ordered TiGe0.75Si0.25 (space group P2_1/m, monoclinic), He interstitial defect by r2SCAN meta-GGA => interstitial helium binding energy -3.56 eV, volume change on inserting one He atom 8.1 Å³, total magnetic moment of the cell with one extra He atom relative to the pristine cell 0.00 Bohr magnetons
In7IrAs8S32 (space group I-4, tetragonal) by r2SCAN+rVV10 => modulus of rigidity (G) 12 GPa, Young's modulus 31 GPa
YOsB4 (space group Pbam, orthorhombic) by r2SCAN+rVV10 => net spin moment 0.00 Bohr magnetons per atom
scandium monotelluride (space group Fm-3m, cubic), (100) slab by r2SCAN meta-GGA => surface formation energy 0.27 J m-2
Nd3Dy (space group P63/mmc), (0001) surface by r2SCAN+rVV10 => surface formation energy 0.98 J m-2
Ti4RuHg (space group P4/mmm, tetragonal) by DFT (PBEsol) => modulus of rigidity (G) 67 GPa, Young's modulus 173 GPa
Cu7AuP8N16 (space group I-4), (101) surface by r2SCAN meta-GGA (remark: may be polar) => surface formation energy 1.48 J m-2
La4Ge3Sb (space group Cmmm, orthorhombic) by r2SCAN meta-GGA => modulus of rigidity (G) 18 GPa, Young's modulus 49 GPa
Ca7GaTa32O88 (space group P1, triclinic) by r2SCAN meta-GGA => V/N 12.9 Å^3/atom
Ti53PdC27N27 (space group P1, triclinic) by r2SCAN meta-GGA => computed energy band gap 0.00 eV
Ra4ZrO6 (space group R-3c, rhombohedral) by r2SCAN meta-GGA => net spin moment 0.00 Bohr magnetons per atom
LSO (space group P2_1/c, monoclinic) by r2SCAN+rVV10 => bulk elastic modulus 126 GPa; vs experimental value: Lu2SiO5 (C2/c): bulk modulus = 135 GPa
CaCO3 (space group P321) by r2SCAN meta-GGA => ΔHf -2.42 eV per atom; vs experimental value: CaCO3 (limestone (calcite), R-3c): formation enthalpy = -1206.9 kJ/mol (298.15 K)
YInO3 (space group P63cm) by r2SCAN+rVV10 => V/N 13.9 Å^3/atom; vs experimental value: volume = 13.86 Å³/atom (diffraction)
Sr2GeSe4 (space group Ama2) by DD-r2SCANH with spin-orbit coupling => computed energy band gap 3.09 eV; vs experimental value: band gap = 2.0 eV (optical)
L12 FePd3 (space group Pm-3m), (100) surface by r2SCAN meta-GGA => surface formation energy 1.85 J m-2